1. w-BN (P63mc), (11-20) surface, 10.2 Å film: non-SCC DFTB+LJ (tight binding) surface formation energy 1.5 J/m²
2. Ti (No. 225): PET-OMat-S (machine-learned potential) average volume per atom 17 A^3/atom [experiment: Ti (P63/mmc): volume = 17.66 Å³/atom (diffraction)]
3. ScRu intermetallic, thin film exposing the (110) face, approximately 9 Å thick, with Nb on the outermost Sc sites: PBEsol calculated band-gap energy 0.0 eV
4. WMoSe3Te, 2D slab: PBE (remark: doubtful) ionization potential 5.3 eV
5. MgSnAs2 (R3m), (11-20) surface, 8.6 Å film: BLYP calculated band-gap energy 0.6 eV
6. TiW5 intermetallic (No. 65), (010)-oriented surface, film 13.5 angstroms in thickness: PBEsol density of states N(E) averaged over approximately EF ± 0.2 eV 0.646 states/eV per atom
7. Sn3Se2S2O2, 2D slab: PBEsol ionization potential 6.3 eV
8. Ge2BiSb3Te8 (Cm), sheet, 1 layer: rev-vdW-DF2 cleavage energy Ecl 0.3 J/m²
9. SnSi3 (R3m), neutral Si-on-Sn antisite, 28-atom cell, Si-rich: PBE E_f 0.1 eV
10. Mg3ZnCd2S3Se3 (No. 157): SevenNet-0 (machine-learned potential) transverse elastic wave velocity in the polycrystal 2.157 km/s, elastic Debye temperature θD 245.4 K
11. In3P2As (No. 119): PBEsol lattice constant a 4.202 Å, cell length c 17.78 Å, density ρ 5.091 g/cm^3, average distance from each atom to its closest neighbor 2.562 Å, closest atom–atom distance 2.552 Å
12. HfZr3O8 (P-42m): SevenNet-0 (machine-learned potential) ΔEf -3.4 eV/atom
13. TaSiC2 (11-20) (No. 156), film 4.8 angstroms in thickness: PBEsol density of states N(E) averaged over approximately EF ± 0.2 eV 0.226 states/eV per atom
14. ordered RuGe0.5Si0.5 (No. 4): PBEsol calculated lowest direct band-gap energy E_dir 0.274 eV [experiment: RuGe0.5Si0.5 (alloy, P213): band gap = 0.2 eV (electrical transport)]
15. MnO (R-3m), N substituting for O, 1 in 14: r2SCAN lattice constant a 3.140 Å, cell length c 7.467 Å, ⟨d⟩ from the doped site to its 6 NNs 2.127 Å, relative change in volume per atom -1.215 %
16. LaIn3 intermetallic (No. 221), (111)-oriented surface, film 8.1 angstroms in thickness: PBEsol electron work function 3.6 eV